AlVO₃ (C2/m) / HSE06 / net magnetization 0.4 μ_B/atom
CrFe₂Ni₅ (I4/mmm) / WC (remark: doubtful) / net magnetization 0.7 μ_B/atom
CoPdNi₄ (11-20) surface (P3m1), film thickness 7.6 Å / r²SCAN / net magnetization 0.9 μ_B/atom
U₂SbAsSe₂ (010) surface (P2₁/m), film thickness 6.0 Å / r²SCAN / net magnetization 0.8 μ_B/atom
Mg5PrY2 (Fmmm) / GGA-PBEsol / net magnetization 0.3 μ_B/atom
Ir₂Co₅ (001) surface (C2/m), film thickness 5.6 Å / r²SCAN (remark: doubtful: two programs disagree under PBEsol) / net magnetization 1.7 μ_B/atom
Co₃Si (010) surface (Cmcm), film thickness 3.7 Å / HSE06 (remark: doubtful: the cells may be in different spin or electronic states, so their differences needn't come from the stated change) / net magnetization 1.2 μ_B/atom
FeCoNi (Pnma) / HISS / net magnetization 1.9 μ_B/atom; vs expt.: Fe0.3333Co0.3333Ni0.3333 (alloy, Fm-3m): saturation moment per atom = 1.7 μB (5 K, SQUID magnetometry)
RuIrCo₃, (010)-oriented film, thickness: approx. 7 Å, indexing: ordered cell, substitution: Mn for outermost Co / r²SCAN / net magnetization 2.0 μ_B/atom
HfMoO₄ (I4₁/amd) / HSE06 / net magnetization 0.3 μ_B/atom
Ti3Co2Cu (P4/mmm), (110) surface, 8.3 Å film / optB86b-vdW / net magnetization 0.0 μ_B/atom
MnAl (manganese aluminum) (Pmma), (100) surface plane, film thickness 8.5 Å / GGA-PBEsol / net magnetization 1.2 μ_B/atom
Ni₄Fe₄CoPd₅ (Pm) / GGA-PBEsol / net magnetization 1.2 μ_B/atom
IrCo₂Pt (100) surface (P4/nmm), film thickness 5.6 Å / r²SCAN / net magnetization 1.3 μ_B/atom
Co₂AgAl (P-6m2) / GGA-PBEsol / net magnetization 0.5 μ_B/atom
C14 TiZn2 (P63/mmc), (10-10) surface, 13.0 Å film / GGA-PBEsol / net magnetization 0.4 μ_B/atom